a Pourbaix diagram (r2SCAN, with tabulated energies of ions and oxides) gives Nb3Sb [Pm-3n] (pH: 7) an aqueous decomposition free energy ΔG_pbx at 0 V and pH 7 of 1.89 eV atom⁻¹, a proportion of atoms other than O and H forming aqueous or gaseous species at 0 V and pH 7 of 0.00 % and a Pilling–Bedworth ratio for the O-containing solids formed at pH 7 and 0 V of 1.7.
a Pourbaix diagram (r2SCAN, with tabulated energies of ions and oxides) gives Ti₅SiSb₂ [I4/mcm, tetragonal] (pH: 7) an aqueous decomposition free energy ΔG_pbx at 0 V and pH 7 of 2.50 eV atom⁻¹, a proportion of atoms other than O and H forming aqueous or gaseous species at 0 V and pH 7 of 12 % and a Pilling–Bedworth ratio for the O-containing solids formed at pH 7 and 0 V of 1.1.